Simulation summary

The (110) surface plane of germanium diselenide [No. 122] (15.0 Å thin film) was studied in PET-OMAD-S (machine-learned potential), where its surface energy γ equals 0.51 J m⁻².

A sheet of In2GaSe3 [Cm] (1 layer) was studied in HSE06@PBE (remark: doubtful), where its conduction band minimum below the vacuum level equals 4.00 eV.

A neutral native Zr interstitial (Zrᵢ) in Zr₃CN [No. 155] (30 atoms per supercell) was studied in DFT (PBE), where its electronic DOS in a window of about ±0.4 eV centered on the Fermi energy equals 0.536 states/eV per atom.

Experimentally, TaPO5 (P21/c) has a volume of 14.08 Å³/atom (diffraction). Within DFT (PBEsol), TaPO₅ [No. 12] is found to have a volume of 12.8 Å3/atom.

As measured, MoSe1.5Te0.5 (alloy, P63/mmc) has an optical gap of 1.42 eV (1 layer, photoluminescence peak). Within HSE06@PBE, a neutral Te vacancy defect (v_{Te}) in ordered MoSe₁.₅Te₀.₅ [No. 156] (24 atoms per supercell) is found to have a theoretical maximum gap around the Fermi energy of 0.809 eV and a theoretical occupied-unoccupied gap of 0.809 eV.

Within hybrid DFT (HSE06), a neutral P vacancy defect (v_{P}) in Na₃Sc₃Ag₆As₄P₂ [No. 150] (36 atoms per supercell) (remark: doubtful) is found to have a net spin magnetization integrated over the cell of 0.000 μ_B and a maximum spin magnetic moment on a single atom of 0.000 μ_B.

Experimentally, ZnO (P63mc) has a volume of 11.80 Å³/atom (diffraction). zinc oxide [No. 216] was studied in SevenNet-0 (machine-learned potential), where its volume equals 12.4 Å3/atom.

Within DFT (PBEsol), a neutral Ga-on-Te antisite in a sheet of GaTe (36-atom cell) (remark: doubtful) is found to have a WF of 4.70 eV.